Computed values

Sr2NaO2I (R-3m, #166) by HSE06 → calculated bandgap energy 2.38 eV
In3Te (Imm2, #44) by HSEsol → atomic volume 28.1 Å³/atom
RhNi2Sn (P4/mmm, #123) by r2SCAN → net magnetic moment μ 0.26 Bohr magnetons per atom
Hg7Se5Te2 (R3m, #160), +0.75% isotropic strain within the (0001) plane by PBEsol → strain-induced change in total energy 0.830 meV/atom, avg. in-plane stress (+ = tension) 0.592 GPa
GeAs2S2Te2 (Pmm2) by PET-OMat-S (machine-learned potential) (remark: without LO-TO splitting) → highest phonon wavenumber at q = 0 (without LO–TO splitting) 383 cm^-1
SnSi5N8 (Pm), +6.75% shear strain between [010] and [001] by GW (G0W0@r2SCAN) → calculated minimum vertical band gap 5.235 eV, median of the optical transition energies 11.55 eV
IrPt (I41/amd, #141) by PET-OMAD-S (machine-learned potential) → incompressibility 296 GPa; vs measured: Ir0.5Pt0.5 (fcc solid solution, Fm-3m): bulk modulus = 321 GPa (300 K, synchrotron XRD in diamond anvil cell)
TiTa2Mo (Pm-3m, #221) by PET-MAD-S 1.6 (machine-learned potential) → formation enthalpy -0.11 eV per atom
Pt2NiPdGe2 (P-4m2, #115) by HSE06 → D(E) averaged from about 0.2 eV below to about 0.2 eV above E_F 0.098 states/eV per atom
CePd2Al3In5 (Cm, #8) by r2SCAN → D(E) averaged from about 0.4 eV below to about 0.4 eV above E_F 0.382 states/eV per atom, spin polarization near E_F 33.01 %, max. atomic spin moment m_s 1.005 μ_B
SiF2O3S2 (P3121) by SevenNet-0 (machine-learned potential) (remark: doubtful: it includes the strain energy of another functional's geometry) → formation enthalpy -1.32 eV per atom
AlSI (P21/m, #11) by HSE06+D3(BJ) → calculated minimum vertical band gap 2.252 eV
Cd2Hg2SSe3 (P3m1, #156) by Stillinger-Weber (force field) → elastic constant C44 23.58 GPa, ν_H 0.297, v_L (polycrystal) 3.640 km/s, S-wave velocity of the polycrystalline material 1.955 km/s, Θ_D (elastic) 216.3 K
Ir3Ag2Cu2 (I4mm, #107) by LDA → D(E) averaged from about 0.2 eV below to about 0.2 eV above E_F 0.736 states/eV per atom
Fe6IrSi (R-3m, #166) by PET-OMat-S (machine-learned potential) → formation enthalpy -0.15 eV per atom
C18H10Cl2 (P-1, #2), pressurized to 2 GPa by r2SCAN+D3(BJ) (remark: doubtful: two programs disagree under rVV10) → hole effective mass (harmonic mean over directions) 2.388 m_0
YScZr6Cu4 (Amm2, #38) by r2SCAN → D(E) averaged from about 0.4 eV below to about 0.4 eV above E_F 0.895 states/eV per atom, energy relative to the I4mm ordering 0.134 meV/atom
TaNbSi3C5 (P3m1, #156), under uniaxial strain of +1% in the [1-100] direction by SevenNet-0 (machine-learned potential) → atomic volume 11.9 Å³/atom
cubic perovskite CsZnF3 by r2SCAN → formation enthalpy -2.75 eV per atom
CuSn2 (Fm-3m) by HSE12s → incompressibility 65 GPa
Li2Ba2BiSb (Imma), -2% biaxial strain in the (001) plane by PBEsol → atomic volume 30.0 Å³/atom
CuGaSe2 (Ibam) by HSE06+D3 → calculated minimum vertical band gap 2.457 eV, hole effective mass (harmonic mean over directions) 0.479 m_0; vs measured: CuGaSe2 (I-42d): hole mass = 1.2 m_e; CuGaSe2 (chalcopyrite, I-42d): band gap = 1.63 eV (298 K, one of two listed values)
HfW2S8 (P-3m1, #164) by HSE06+D3 (remark: doubtful: it relaxed to a cell whose proportions differ from the given one's by over 8%) → calculated minimum vertical band gap 1.459 eV
GaCuSO (R3m, #160) by EV93 → hole effective mass (harmonic mean over directions) 0.819 m_0